Simulation summary

1. wurtzite InP, (10-10) biaxial strain, ε = -4.5%: GW (G₀W₀@r²SCAN) computed band gap 1.36 eV; vs lab value: InP (P63mc): band gap 1.42 eV (nanostructure, 300 K, photoluminescence)
2. BeHg3Te4 in I-42m: WC computed band gap 0.00 eV
3. alpha-CaF<sub>2</sub>, -2.25% [111] uniaxial strain, lateral dimensions fixed: evGW0@r²SCAN computed band gap 11.38 eV; vs lab value: unstrained CaF2 (Fm-3m): band gap 12.5 eV
4. GeSiC<sub>2</sub> in R3m, +0.5% strain applied along the [0001] axis: DFT-HSE06 computed band gap 1.10 eV
5. Ca<sub>4</sub>Au<sub>4</sub>Bi<sub>3</sub>As in Imm2: DFT-PBEsol computed band gap 0.00 eV
6. Hf2AlC in R-3m: DFT-HSE06 computed band gap 0.00 eV
7. LiTlCl<sub>2</sub> in Cmcm, (010) in-plane biaxial strain of +3%, no out-of-plane cell relaxation: sX-LDA computed band gap 3.91 eV
8. BaPdO3 in P6322: DD-PBE0 computed band gap 3.67 eV
9. KTlI<sub>2</sub> in R3m: MS2 computed band gap 3.16 eV
10. BaTeBr in Immm: HSE03 computed band gap 0.90 eV
11. Ge<sub>5</sub>Sn<sub>3</sub> in R3m: HISS computed band gap 0.00 eV
12. SrPt<sub>5</sub> in P6/mmm, (10-10) biaxial strain, ε = -1.2%: DFT-HSE06 computed band gap 0.00 eV